Computed values

With optB86b-vdW, we obtain for Ru4OsCrTa6 (#71) (P = 6 GPa) an electronic density of states near the Fermi level (within about 0.4 eV) of 0.893 states/eV per atom.

With DFT (PBEsol), we obtain for Cr6ZrGe6 (#191) ([0001] axis strained uniaxially by -2.25%) an electronic density of states near the Fermi level (within about 0.4 eV) of 0.861 states/eV per atom, an energy relative to the unstrained structure of 8.608 meV per atom and a uniaxial stress σ (positive in tension) of -8.951 GPa.

With DFT (PBEsol), we obtain for FeMn2Ba3O9 (#156) an electronic density of states near the Fermi level (within about 0.4 eV) of 0.437 states/eV per atom, a spin polarization near the Fermi level of 31.37 % and a highest spin magnetic moment among all atomic sites of 3.127 μB.

With DFT (r2SCAN), we obtain for V6Ta4GeSi (#164) an electronic density of states near the Fermi level (within about 0.4 eV) of 1.028 states/eV per atom.

Calculations on GaZn4Pt2Si (#187) with hybrid DFT (HSE06) yield an electronic density of states near the Fermi level (within about 0.4 eV) of 0.129 states/eV per atom.

With rev-vdW-DF2, we obtain for In8Se3 (#166) (keeping the Bi8Se3 lattice) an electronic density of states near the Fermi level (within about 0.4 eV) of 0.488 states/eV per atom.

With BEEF-vdW, we obtain for ZrNb2Si2C5 (P3m1) (P3m1 order with 20% unlike pairs) an electronic density of states near the Fermi level (within about 0.4 eV) of 0.299 states/eV per atom.

With GFN1-xTB (tight binding), we obtain for Ti2CaO4 (#63) (+1% biaxial strain in (001), no Poisson relaxation) an electronic density of states near the Fermi level (within about 0.4 eV) of 1.345 states/eV per atom.

Calculations on Ta4Ca3NaN8 (#166) ([11-20] axis strained uniaxially by -1.5%) with DFT (PBEsol) yield an electronic density of states near the Fermi level (within about 0.4 eV) of 0.276 states/eV per atom, an energy relative to the unstrained structure of 3.371 meV per atom and a uniaxial stress σ (positive in tension) of -6.029 GPa.

Calculations on Ni3GeS4 (#38) with hybrid DFT (HSE06) yield an electronic density of states near the Fermi level (within about 0.4 eV) of 0.493 states/eV per atom.

With DFT (r2SCAN), we obtain for Au4In3Sn3Sb2 (R3m) (+1% biaxial strain in the (0001) plane) an electronic density of states near the Fermi level (within about 0.4 eV) of 0.411 states/eV per atom, an energy relative to the unstrained structure of 0.638 meV per atom and a direction-averaged in-plane stress σip (positive for tension) of 0.302 GPa.

With BEEF-vdW, we obtain for TaV2Ni6Hg3 (Cmmm) (on the lattice of TaV2Ni6Zn3) an electronic density of states near the Fermi level (within about 0.4 eV) of 0.734 states/eV per atom.

With rev-vdW-DF2, we obtain for SbTeSe4 (#10) an electronic density of states near the Fermi level (within about 0.4 eV) of 0.367 states/eV per atom and a total-energy difference E − E(ordered C2/c) of -0.402 meV per atom.

With DFT (r2SCAN), we obtain for FeMnYSi2 (#22) (ordered I-4m2 structure) an electronic density of states near the Fermi level (within about 0.4 eV) of 0.418 states/eV per atom, a spin polarization near the Fermi level of -14.71 % and a highest spin magnetic moment among all atomic sites of 2.717 μB.

With DFT (PBEsol), we obtain for CsErCdTe3 (Cmcm) (+1.5% uniaxial strain along [001], other dimensions held) an electronic density of states near the Fermi level (within about 0.4 eV) of 0.868 states/eV per atom, a spin polarization near the Fermi level of -73.55 %, a highest spin magnetic moment among all atomic sites of 2.619 μB, an energy relative to the unstrained structure of 1.291 meV per atom and a uniaxial stress σ (positive in tension) of 0.727 GPa.

With DFT (r2SCAN), we obtain for Cu9NTe3 (Pm-3m) an electronic density of states near the Fermi level (within about 0.4 eV) of 0.232 states/eV per atom, a Hill shear modulus of 12.07 GPa, a Young's modulus (Voigt–Reuss–Hill average) of 34.65 GPa, an elastic stiffness c11 of 97.28 GPa, an elastic stiffness c12 of 84.99 GPa and an elastic stiffness c44 of 18.93 GPa.

With vdW-DF-cx, we obtain for Ge7Si4C3 (R3m) (+2.4% biaxial strain in the (0001) plane, other dimensions held) an electronic density of states near the Fermi level (within about 0.4 eV) of 0.078 states/eV per atom.

Calculations on FeCoPd4Ni10 (C2/m) (+1% uniaxial strain along [010], other dimensions held) with HSE03 yield an electronic density of states near the Fermi level (within about 0.4 eV) of 0.377 states/eV per atom, a spin polarization near the Fermi level of -41.57 % and a highest spin magnetic moment among all atomic sites of 3.405 μB.

Calculations on Cu4Al (P213) (-1% biaxial strain in the (110) plane) with DFT (r2SCAN) (remark: doubtful) yield an electronic density of states near the Fermi level (within about 0.4 eV) of 0.286 states/eV per atom.

Calculations on Ge2BiO3 (C2/m) with DFT (LDA) yield an electronic density of states near the Fermi level (within about 0.4 eV) of 0.201 states/eV per atom.

Calculations on IrCo2 (P-3m1) (+2.4% biaxial strain in the (0001) plane) with DFT (PBEsol) yield an electronic density of states near the Fermi level (within about 0.4 eV) of 1.295 states/eV per atom, a highest spin magnetic moment among all atomic sites of 1.675 μB, an energy relative to the unstrained structure of 25.00 meV per atom and a direction-averaged in-plane stress σip (positive for tension) of 13.49 GPa.

With DFT (PBEsol), we obtain for BTl3Al3Sb7 (R3m) an electronic density of states near the Fermi level (within about 0.4 eV) of 0.138 states/eV per atom.

With DFT (r2SCAN), we obtain for Sc4SiPS2 (#67) an electronic density of states near the Fermi level (within about 0.4 eV) of 0.236 states/eV per atom.

With hybrid DFT (HSE06), we obtain for dicobalt arsenide (#139) (remark: doubtful) an electronic density of states near the Fermi level (within about 0.4 eV) of 0.325 states/eV per atom.

With SCAN+rVV10, we obtain for L10 iron palladium (#123) (↑↑↓ spin order) an electronic density of states near the Fermi level (within about 0.4 eV) of 0.891 states/eV per atom, a spin polarization near the Fermi level of -24.70 %, a highest spin magnetic moment among all atomic sites of 3.217 μB and a total energy with respect to the ferromagnetically initialised state of 240.3 meV per Fe atom. In the lab, FePd (P4/mmm) shows an ordered moment of 3.01 μB (for Fe, extrapolated from room temperature to 0 K, by neutron diffraction).

With DFT (LDA), we obtain for V3S2Te4 (#156) (magnetic moments reversed on every other (11-20) plane) an electronic density of states near the Fermi level (within about 0.4 eV) of 0.940 states/eV per atom and a highest spin magnetic moment among all atomic sites of 0.005 μB.

Calculations on Al12Pt3Co (#123) ((001) in-plane biaxial strain of -1.5%) with DFT (r2SCAN) yield an electronic density of states near the Fermi level (within about 0.4 eV) of 0.381 states/eV per atom and a direction-averaged in-plane stress σip (positive for tension) of -4.618 GPa.

With r2SCAN+D3(BJ), we obtain for Ge2S2TeSe (#26) an electronic density of states near the Fermi level (within about 0.4 eV) of 0.200 states/eV per atom.

With DFT (r2SCAN), we obtain for TiZr3Te8 (#166) (P = 1 GPa) (remark: doubtful) an electronic density of states near the Fermi level (within about 0.4 eV) of 0.304 states/eV per atom.

Calculations on MoLaO4 (#141) (keeping the GdMoO4 lattice) with PBEsol+U yield an electronic density of states near the Fermi level (within about 0.4 eV) of 0.493 states/eV per atom, a spin polarization near the Fermi level of 51.82 % and a highest spin magnetic moment among all atomic sites of 0.637 μB.

With hybrid DFT (HSE06), we obtain for Ga8Ni3CoSr4 (#8) an electronic density of states near the Fermi level (within about 0.4 eV) of 0.416 states/eV per atom.

With vdW-DF2, we obtain for ReTiSe2Te2 (#12) an electronic density of states near the Fermi level (within about 0.4 eV) of 0.471 states/eV per atom.